Simulation summary

MS2 run on monoclinic CrNaSi2O6 (space group C2/c) finished: spin moment of Cr = 2.37 μB [observed: ordered moment = 2.3 μB (for Cr)]
PBE+D3 run on double perovskite EuBa2SbO6 finished: volume = 15.5 Å³ per atom [observed: volume = 15.29 Å³/atom (diffraction)]